[DFT-r2SCAN] La17GdO24Cl6 (P1) (remark: the magnetic order is undecided): largest atomic moment = 6.81 μB, magnetisation = 0.08 T, lead of parallel spins over the best other order = 0.0 meV per magnetic atom
[r2SCAN+U] copper vanadium oxide (CuV₂O₆) (P-1) (remark: the magnetic order is undecided): largest atomic moment = 0.71 μB, magnetisation = 0.11 T, lead of parallel spins over the best other order = 0.0 meV per magnetic atom [lab value: ordered moment = 0.7 μB (triclinic, for Cu, 0 K, powder neutron diffraction with NMR extrapolation)]
[DFT-r2SCAN] HfRu3Al2 (P-3m1) (remark: the magnetic order is undecided): largest atomic moment = 0.25 μB, magnetisation = 0.00 T, size of the spin polarisation at Fermi level = 0.00 %, lead of parallel spins over the best other order = -1 meV per magnetic atom
[DFT-r2SCAN] NaLiLa₄Co₂O₁₂ (P2₁/c): largest atomic moment = 1.40 μB, magnetisation = 0.20 T, lead of parallel spins over the best other order = 5 meV per magnetic atom
[DFT-r2SCAN] sodium bismuth copper oxide (Na₂BiCu₄O₈) (P2/c) (remark: the magnetic order is undecided): largest atomic moment = 0.33 μB, magnetisation = 0.06 T, size of the spin polarisation at Fermi level = 85 %, lead of parallel spins over the best other order = -0.1 meV per magnetic atom
[r2SCAN+U] iron tungsten oxide (Fe₂W₃O₁₂) (R-3): largest atomic moment = 4.06 μB, magnetisation = 0.00 T, lead of parallel spins over the best other order = -6 meV per magnetic atom
[DFT-r2SCAN] NbCoGe (Pnma) (remark: the magnetic order is undecided): largest atomic moment = 0.58 μB, magnetisation = 0.00 T, size of the spin polarisation at Fermi level = 0.00 %, lead of parallel spins over the best other order = -3 meV per magnetic atom
[DFT-HSE06] La7Cu16InO32 (P2): largest atomic moment = 0.71 μB, magnetisation = 0.00 T, lead of parallel spins over the best other order = -1 meV per magnetic atom
[DFT-r2SCAN] potassium copper iridium oxide (KCuIr₂O₆) (P-31m) (remark: the magnetic order is undecided): largest atomic moment = 0.80 μB, magnetisation = 0.31 T, size of the spin polarisation at Fermi level = 100 %, lead of parallel spins over the best other order = 0.0 meV per magnetic atom
[DFT-r2SCAN] La2NdCuAl2O9 (P-3c1) (remark: 4f moments left out): largest atomic moment = 1.04 μB, magnetisation = 0.00 T, lead of parallel spins over the best other order = -6 meV per magnetic atom
[DFT-r2SCAN] magnesium cobalt zinc silicide (MgCo₁₀Zn₄Si₅) (P4/m) (remark: the magnetic order is undecided): largest atomic moment = 0.65 μB, magnetisation = 0.00 T, size of the spin polarisation at Fermi level = 0.00 %, lead of parallel spins over the best other order = -15 meV per magnetic atom
[r2SCAN+U] Ca₈La₈MnFe₈Ta₇O₄₈ (P1) (remark: the magnetic order is undecided): largest atomic moment = 3.91 μB, magnetisation = 0.02 T, lead of parallel spins over the best other order = -22 meV per magnetic atom
[r2SCAN+U+rVV10] Fe3Si4O10(OH)2 (P1) (remark: the magnetic order is undecided): largest atomic moment = 3.46 μB, magnetisation = 0.61 T, lead of parallel spins over the best other order = 0.0 meV per magnetic atom
[DFT-r2SCAN] PrMnB4 (Pbam) (remark: 4f moments left out): largest atomic moment = 2.62 μB, magnetisation = 0.00 T, size of the spin polarisation at Fermi level = 0.00 %, lead of parallel spins over the best other order = -39 meV per magnetic atom
[DFT-r2SCAN] CaFe3Ga2 (P6/mmm) (remark: the magnetic order is undecided): largest atomic moment = 2.56 μB, magnetisation = 0.84 T, size of the spin polarisation at Fermi level = 47 %, lead of parallel spins over the best other order = 2 meV per magnetic atom
[r2SCAN+U] magnesium nickel vanadium oxide (Mg₁₂Ni₂₃VO₃₆) (Cm): largest atomic moment = 2.23 μB, magnetisation = 0.09 T, lead of parallel spins over the best other order = -69 meV per magnetic atom
[r2SCAN+rVV10] MoSbAs₂₂Te₁₂Se₂₄ (Pm): largest atomic moment = 1.99 μB, magnetisation = 0.00 T, lead of parallel spins over the best other order = -4 meV per magnetic atom
[DFT-r2SCAN] Mo3Co2Au3 (P2/m): largest atomic moment = 1.61 μB, magnetisation = 0.00 T, size of the spin polarisation at Fermi level = 0.00 %, lead of parallel spins over the best other order = -76 meV per magnetic atom
[DFT-r2SCAN] chromium silicide (Cr₅Si₃) (I4/mcm): largest atomic moment = 2.34 μB, magnetisation = 0.00 T, size of the spin polarisation at Fermi level = 0.00 %, lead of parallel spins over the best other order = -91 meV per magnetic atom
[DFT-r2SCAN] ScCo₇Ga₁₆ intermetallic (C2/m): largest atomic moment = 1.13 μB, magnetisation = 0.00 T, size of the spin polarisation at Fermi level = 0.00 %
[DFT-r2SCAN] zirconium iron aluminum silicide (Zr₄Fe₆AlSi) (P-3m1): largest atomic moment = 2.31 μB, magnetisation = 0.00 T, size of the spin polarisation at Fermi level = 0.00 %, lead of parallel spins over the best other order = -5 meV per magnetic atom
[DFT-r2SCAN] NaMnZnIn₁₄As₁₆ (C2): largest atomic moment = 4.03 μB, magnetisation = 0.05 T, size of the spin polarisation at Fermi level = 66 %, lead of parallel spins over the best other order = 47 meV per magnetic atom
[DFT-r2SCAN] lanthanum gadolinium aluminum oxide (LaGd₅Al₆O₁₈) (P321) (remark: the magnetic order is undecided): largest atomic moment = 6.87 μB, magnetisation = 0.26 T, lead of parallel spins over the best other order = -2 meV per magnetic atom
[DFT-r2SCAN] NaGdCu₈Mg₂Si₄Te₄Se₁₂ (Pm) (remark: the magnetic order is undecided): largest atomic moment = 6.98 μB, magnetisation = 0.11 T, lead of parallel spins over the best other order = -1 meV per magnetic atom
[DFT-r2SCAN] Ni2Pd (Fd-3m): largest atomic moment = 0.78 μB, magnetisation = 0.51 T, size of the spin polarisation at Fermi level = 81 %, lead of parallel spins over the best other order = 34 meV per magnetic atom
[DFT-r2SCAN] CrPO4 (Pnma): largest atomic moment = 2.38 μB, magnetisation = 0.00 T, lead of parallel spins over the best other order = -5 meV per magnetic atom [lab value: CrPO4 (β, CrVO4 type, Cmcm): ordered moment = 2.5 μB (for Cr, neutron diffraction)]
[DFT-r2SCAN] manganese beryllium phosphide (MnBe₂P₂) (P-4m2): largest atomic moment = 3.98 μB, magnetisation = 0.00 T, lead of parallel spins over the best other order = -194 meV per magnetic atom
[DFT-r2SCAN] U₂Ta₄Al₇ intermetallic (R-3m): largest atomic moment = 2.05 μB, magnetisation = 0.00 T, size of the spin polarisation at Fermi level = 0.00 %, lead of parallel spins over the best other order = -39 meV per magnetic atom
[DFT-r2SCAN] Lu2MnMo2O12 (Pbcn) (remark: the magnetic order is undecided): largest atomic moment = 0.74 μB, magnetisation = 0.04 T, lead of parallel spins over the best other order = 0.0 meV per magnetic atom
[r2SCAN+U] Co8OsO4(SO4)7 (Pm) (remark: the magnetic order is undecided): largest atomic moment = 2.62 μB, magnetisation = 0.21 T, lead of parallel spins over the best other order = -3.7 meV per magnetic atom
[DFT-r2SCAN] MnRuGa₂ intermetallic (Fm-3m): largest atomic moment = 3.55 μB, magnetisation = 0.73 T, size of the spin polarisation at Fermi level = 20 %, lead of parallel spins over the best other order = 19 meV per magnetic atom
[r2SCAN+U] Li2FeO2 (C2/m): largest atomic moment = 3.37 μB, magnetisation = 0.00 T, lead of parallel spins over the best other order = -2 meV per magnetic atom